Calculated properties

Compound & Space group & Case & Theory & Remark & Result & experiment \\
\hline
Ti$_{2}$RhSi$_{2}$ & #127 & - & HSE & - & D(E) averaged from about 0.4 eV below to about 0.4 eV above E$_{F}$ 0.307 states/eV per atom & - \\
MgCd3SSe3 & Cm & - & GGA-PBEsol & - & V/N 26.7 A^3/atom & - \\
BaSrGa2F10 & C2 & - & HSE & - & calculated band gap E$_{g}$ 8.22 eV & - \\
TiCuAl & #187 & - & r²SCAN & - & D(E) averaged from about 0.4 eV below to about 0.4 eV above E$_{F}$ 0.711 states/eV per atom & - \\
Ga6Te4SeS & Cm & sheet, 2 layers & rev-vdW-DF2 & doubtful & electron affinity χ 3.97 eV & - \\
Hf$_{6}$N$_{2}$O & #162 & neutral nitrogen-site vacancy, supercell size: 27 atoms & GGA-PBEsol & - & D(E) averaged from about 0.4 eV below to about 0.4 eV above E$_{F}$ 0.603 states/eV per atom & - \\
MgCN$_{2}$ & #166 & tellurium substitutional on magnesium, substitution level 1/8 & PET-MAD-S 1.6 (machine-learned potential) & - & substitution energy E$_{sub}$ 7.36 eV & - \\
Ba$_{4}$GeTeI$_{2}$ & #10 & - & LDA & doubtful: it includes the strain energy of another functional's geometry & heat of formation -1.47 eV atom⁻¹ & - \\
wurtzite CdO & #186 & - & GGA-PBEsol & - & V/N 16.1 A^3/atom & CdO (Fm-3m): volume = 12.95 Å³/atom (diffraction) \\
CoCrP$_{2}$ & #11 & (001) facet, t$_{film}$ = 5.8 Å & N12 & - & E$_{vac}$ − E$_{F}$ 5.08 eV & - \\
SnBGe$_{10}$ & #1 & well-separated dopants & HSE & - & calculated maximum gap around the Fermi energy 0.518 eV; calculated ε(lowest unoccupied) − ε(highest occupied) 0.000 eV & - \\
TaSn$_{2}$ & #70 & (010) facet, t$_{film}$ = 9.8 Å & GGA-PBEsol & - & E$_{vac}$ − E$_{F}$ 4.02 eV & - \\